| compound | symmetry | system | functional | remark | result | observed |
|---|---|---|---|---|---|---|
| MnAlGe | - | (100) film, about 8 Å thick, with Hf for the outermost Mn | DFT (r2SCAN) | - | net moment 0.44 μB/atom | - |
| Hf2TiC3 | P-3m1 | neutral C interstitial, 24-atom cell | DFT (r2SCAN) | - | density of states within about 0.4 eV of the Fermi level 0.172 states/eV per atom | - |
| ZrN | P63/mmc | - | DFT (PBE) | - | density of states within about 0.2 eV of the Fermi level 0.368 states/eV per atom; mean Fermi velocity 4.637 10⁵ m/s | - |
| (11-20)-oriented ordered Mg0.5Cd0.5S surface | P3m1 | slab thickness = 12.2 Å | DFT (PBE) | - | electron affinity 4.01 eV | - |
| (101)-oriented ThCr2Si2-type Fe2BaAs2 surface | - | slab thickness = 3.8 Å | DFT (PBE) | doubtful | work function 4.24 eV | Fe2BaAs2 (122-type iron arsenide, I4/mmm): work function = 1.8 eV ((001) face, photoemission spectroscopy) |
| ordered Mg0.5Zn0.5O | C2/m | Au(Zn) (site 2 of 2), site fraction 1/6 | DFT (LDA) | doubtful | net spin moment of the cell 0.500 μB; largest spin moment on one atom 0.229 μB | - |
| (110)-oriented rocksalt ZnO surface | - | slab thickness = 15.1 Å | hybrid DFT (HSE06) | - | calculated smallest direct gap 1.713 eV | bulk ZnO (P63mc): band gap = 3.2 eV (300 K) |
| ordered GaAs0.5Sb0.5 | P3m1 | S(As), x_S = 11.1% | DFT (PBEsol) | - | density of states within about 0.4 eV of the Fermi level 0.160 states/eV per atom | - |
| H2CrO2 | Cmc2_1 | ultrathin sheet, 1 ML | LDA+U | not the ground state | net moment 0.80 μB/atom | - |
| ordered Si0.5Ge2.5N4 | I-4 | - | DFT (PBEsol) | - | longitudinal speed of sound in a polycrystal 7.976 km/s; transverse speed of sound in a polycrystal 4.429 km/s; elastic Debye temperature 660.3 K | - |
| lutetium niobium selenide LuNbSe6 | Pm | - | vdW-DF-C09 | - | calculated band gap 0.00 eV | - |
| Ru-Ni-Al compound RuNiAl3 | I4mm | (110) surface, slab thickness = 8.6 Å | DFT (PBEsol) | - | mean distance to the nearest neighbour 2.460 Å; distance between the film's outermost nuclei 6.731 Å; shortest distance between two atoms 2.351 Å | - |
| ordered Al0.25Ga0.75N | P-43m | - | HSE06@PBE | - | calculated widest gap near the Fermi level 3.626 eV; calculated gap between filled and empty levels 3.626 eV | Al0.25Ga0.75N (alloy): optical gap = 4.2 eV (film, nanostructure, 10 K, approximate absorption edge, waveguide layer in GaN quantum dot heterostructure, photoluminescence excitation) |
| CdI2-type FeBr2 | - | Ag(Fe), x_Ag = 11.1% | rev-vdW-DF2 | doubtful | density of states within about 0.4 eV of the Fermi level 0.833 states/eV per atom; spin polarisation near the Fermi level -94.01 % | - |
| shandite-type Pb2Rh3S2 | - | P(S), site fraction 1/8 | DFT (r2SCAN) | - | substitution energy 0.47 eV | - |
| VBrCl | Cm | neutral Br vacancy, 36-atom cell | PBE+D3(BJ) | - | net spin moment of the cell 1 μB; largest spin moment on one atom 2.416 μB | - |
| PtTiSe2Te2 | Pm | - | r2SCAN+D3(BJ) | - | lattice constant a 6.219 Å; lattice constant b 3.742 Å; lattice constant c 6.256 Å; density 7.483 g/cm³; mean distance to the nearest neighbour 2.572 Å; β of the conventional cell 90.03 ° | - |
| InCuSSe | R3m | - | DFT (PBE) | - | lowest optical phonon at the zone centre (negative if imaginary) 39.36 cm⁻¹ | - |
| (001)-oriented baddeleyite-type HfO2 surface | - | slab thickness = 10.4 Å | DFT (LDA) | doubtful: it includes the strain energy of another functional's geometry | surface energy 1.99 J/m2 | - |
| GaS | R-3m | sheet, 2 layers | r2SCAN+rVV10 | - | electron affinity 3.75 eV | - |
| NaI | Fm-3m | neutral Na vacancy, 32-atom cell, Na-rich | PET-OMat-S (machine-learned potential) | - | defect formation energy 2.31 eV | - |
| Ni-Pd compound NiPd | R-3m | (11-20) surface, slab thickness = 5.3 Å | DFT (PBE) | - | density of states within about 0.2 eV of the Fermi level 1.790 states/eV per atom; spin polarisation near the Fermi level -85.33 %; largest spin moment on one atom 0.964 μB | - |
| tin arsenide Sn4As3 | R-3m | - | optB88-vdW | - | density of states within about 0.4 eV of the Fermi level 0.326 states/eV per atom | - |
| wurtzite CdO | P6_3mc | neutral V(Cd), periodic cell with 36 atoms | DFT (PBEsol) | - | mean outward shift of the defect site's first shell of neighbours 0.324 Å; largest shift of a host atom 0.863 Å | - |